Calculated properties

| Compound | Symmetry | Case | Functional | Remark | Result | lab value |
|---|---|---|---|---|---|---|
| (10-10)-oriented h-ZrRuP surface | - | 11.1 Å film | DFT (PBEsol) | - | workfunction 3.56 eV | - |
| Bi2Te3 | R-3m | sheet, 3 layers | vdW-DF-C09 | - | ionization potential (IP) 4.94 eV | Bi2Te3 (R-3m): ionisation energy 5.3 eV (photoemission threshold) |
| (11-20)-oriented N1 O1 Ti2 surface | R-3m, No. 166 | 6.0 Å film | DFT (PBE) | doubtful: it includes the strain energy of another functional's geometry | specific surface energy 2.36 J m⁻² | - |
| Cl1 O1 Ti1 | Pmmn, No. 59 | two-dimensional structure, 2 layers | DFT (r2SCAN) | - | theoretical VBM–CBM gap 0.00 eV | bulk Cl1 O1 Ti1 (orthorhombic FeOCl type, Pmmn): band gap 2.0 eV (optical spectroscopy) |
| C1 Ge3 | P63mc, No. 186 | neutral V_Ge (next to 3 C), 32-atom cell | GFN1-xTB (tight binding) | - | N(E) within ~0.4 eV of EF 0.180 states/eV per atom | - |
| (10-10)-oriented WZ InAs surface | - | 18.7 Å film | DFT (PBE) | doubtful: it includes the strain energy of another functional's geometry | specific surface energy 0.39 J m⁻² | InAs (F-43m): surface energy 0.43 J/m² (single crystal, (110) face, indentation) |
| Pb1 S3 Si1 | R3c, No. 161 | - | DFT (PBEsol) | - | theoretical VBM–CBM gap 1.39 eV | - |
| (11-20)-oriented Ba1 Ca1 F4 surface | R-3m, No. 166 | 8.3 Å film | PW91 | doubtful: it includes the strain energy of another functional's geometry | specific surface energy 0.31 J m⁻² | - |
| Cu2 Mg1 Ti1 | P4/mmm, No. 123 | - | DFT (PBE) | - | magnetic moment per atom 0.12 μB per atom | - |
| (010)-oriented Li1 Na1 Se4 Y2 surface | C2/m, No. 12 | 10.1 Å film | DFT (PBEsol) | - | specific surface energy 0.83 J m⁻² | - |
| Sc2GaN3 | P-3m1 | (10-10) surface, 8.1 Å film | DFT (PBEsol) | - | ionization potential (IP) 4.25 eV | - |
| (001)-oriented Ge6 Nb1 Ta2 surface | C222, No. 21 | 6.8 Å film | DFT (PBE) | - | workfunction 4.35 eV | - |
| B2NP | R3m | Ge substituting for P, 1 in 7 | DFT (r2SCAN) | - | a-axis length 2.900 Å; unit-cell parameter c 14.61 Å; average bond length at the dopant site (4 nearest neighbors) 1.958 Å; ΔV/V (per-atom volumes) 0.777 % | - |
| (100)-oriented Al1 Ga2 P3 surface | I-4m2, No. 119 | 3.9 Å film | HSE06@PBE | - | electron affinity χ 3.45 eV | - |
| (100)-oriented Ge3 Si2 Sn1 surface | I-4m2, No. 119 | 8.1 Å film, hydrogen-capped | DFT (PBEsol) | - | electron affinity χ 3.56 eV | - |
| Cd1 S6 Zn5 | P31m, No. 157 | - | DFT (PBE) | - | ε∞ (isotropic average) 5.901; polarization-averaged long-wavelength refractive index 2.429 | - |
| 4H-ZnS | - | In_Zn (site 1 of 2), 6.25% In | B3LYP | - | theoretical largest Eg near the Fermi energy 2.186 eV; theoretical energy gap between occupied and unoccupied states 0.000 eV | undoped ZnS (4H, P63mc): band gap 3.85 eV |
| (11-20)-oriented Hg1 N2 Sn1 surface | P3m1, No. 156 | 5.3 Å film | DFT (LDA) | - | ionization potential (IP) 5.63 eV | - |
| (110)-oriented B2 CoAl surface | Pm-3m, No. 221 | 6.0 Å film | DFT (PBE) | doubtful: it includes the strain energy of another functional's geometry | specific surface energy 2.17 J m⁻² | - |
| Cd1 Hg1 S1 Se1 | R3m, No. 160 | - | DFT (LDA) | - | a-axis length 4.192 Å; unit-cell parameter c 20.56 Å | - |
| Al1 As2 Ga3 P1 Sb1 | Pm, No. 6 | - | PW91 | - | volume 24.4 Å³/atom | - |
| (100)-oriented Al2 B1 N3 surface | Cmc21, No. 36 | 13.4 Å film | PBEsol+D3(BJ) | - | electron affinity χ 2.00 eV | - |
| (100)-oriented Ag1 Co1 Ga1 O3 surface | Pmn21, No. 31 | 4.0 Å film | r²SCAN+rVV10 | - | magnetic moment per atom 0.51 μB per atom | - |
| GeS2 | P3221 | - | DFT (PBEsol) | - | formation energy from the elements -0.26 eV per atom | GeS2 (P21/c): formation enthalpy -125 kJ/mol (at 298 K, by fluorine bomb calorimetry) |